CoCuNi (Cm) by EAM (force field) (remark: without LO-TO splitting) → top optical phonon 300 cm-1
fluorite-type NiSi2, (111)-plane biaxial strain: -1% by PBE (remark: without LO-TO splitting) → top optical phonon 324 cm-1
L10 NiFe (P4/mmm) by MACE-MPA-0 (machine-learned potential) (remark: without LO-TO splitting) → top optical phonon 251 cm-1
Bi2GeTe4 (R-3m) by rVV10 (remark: without LO-TO splitting) → top optical phonon 140 cm-1; vs expt.: highest zone-centre phonon 152 cm⁻¹ (single crystal, 300 K, Raman scattering)
Ge9Pb (Imm2) by PET-OMat-S (machine-learned potential) (remark: without LO-TO splitting) → top optical phonon 267 cm-1
GaAl2BN4 (P-6m2) by MACE-MPA-0+D3(BJ) (machine-learned potential) (remark: doubtful: it relaxed to a cell whose proportions differ from the given one's by over 8%; without LO-TO splitting) → top optical phonon 950 cm-1
tetragonal O3PbTi by PBE (remark: doubtful: it relaxed to a cell whose proportions differ from the given one's by over 8%; without LO-TO splitting) → top optical phonon 749 cm-1; vs expt.: highest zone-centre phonon 626.8 cm⁻¹ (tetragonal perovskite, ceramic, 300 K, unpolarised Raman)
ClZr, 2D sheet, +0.8% equibiaxial in-plane strain by PET-OMAD-S (machine-learned potential) (remark: without LO-TO splitting) → top optical phonon 298 cm-1
C8SiTi7 (P3m1) by GFN1-xTB (tight binding) (remark: without LO-TO splitting) → top optical phonon 811 cm-1
GaSe (C2/m) by optB88-vdW (remark: without LO-TO splitting) → top optical phonon 289 cm-1; vs expt.: GaSe (ε, P-6m2): highest zone-centre phonon 308 cm⁻¹ (298 K, A1' mode, Raman)
GeSSe (Cc) by PET-OMAD-S (machine-learned potential) (remark: without LO-TO splitting) → top optical phonon 373 cm-1
ordered Ga0.8Al0.2As (I-4) by PET-MAD-S 1.6+D3(BJ) (machine-learned potential) (remark: without LO-TO splitting) → top optical phonon 353 cm-1
CoIrRuSi6 (I4mm) by PET-OMat-S (machine-learned potential) (remark: without LO-TO splitting) → top optical phonon 343 cm-1
ordered In0.5Ga0.5N (P3m1), (0001)-plane biaxial strain: +0.75% by GFN1-xTB (tight binding) (remark: without LO-TO splitting) → top optical phonon 462 cm-1
Cl6Cs2PbSr (P4/mmm) by PET-OMAD-S (machine-learned potential) (remark: without LO-TO splitting) → top optical phonon 249 cm-1
cubic Laves phase Al2La (Fd-3m), at 3 GPa by PET-OMAD-S (machine-learned potential) (remark: without LO-TO splitting) → top optical phonon 335 cm-1
Al2Th3 (P4/mbm), (001)-plane biaxial strain: +1.5% by PET-MAD-S 1.6 (machine-learned potential) (remark: without LO-TO splitting) → top optical phonon 303 cm-1
C3O8Ti (Cmmm) by MACE-MPA-0 (machine-learned potential) (remark: doubtful: it relaxed to a cell whose proportions differ from the given one's by over 8%; without LO-TO splitting) → top optical phonon 1076 cm-1
Al4As3In3P4 (R3m) by MACE-MPA-0 (machine-learned potential) (remark: without LO-TO splitting) → top optical phonon 416 cm-1
InGaPAs (R3m), +1% biaxial strain in the (0001) plane, other dimensions held by PET-OMat-S (machine-learned potential) (remark: without LO-TO splitting) → top optical phonon 298 cm-1
CaIn2O6Zr (R32) by MACE-MPA-0 (machine-learned potential) (remark: without LO-TO splitting) → top optical phonon 624 cm-1
B6Ca (Pm-3m) by PBEsol (remark: without LO-TO splitting) → top optical phonon 1286 cm-1; vs expt.: highest zone-centre phonon 1291 cm⁻¹ (13 K, Raman scattering)
C3Tl4 (R-3m) by LDA (remark: without LO-TO splitting) → top optical phonon 454 cm-1
Au2Ge2Te5 (P-3m1) by r²SCAN+rVV10 (remark: without LO-TO splitting) → top optical phonon 160 cm-1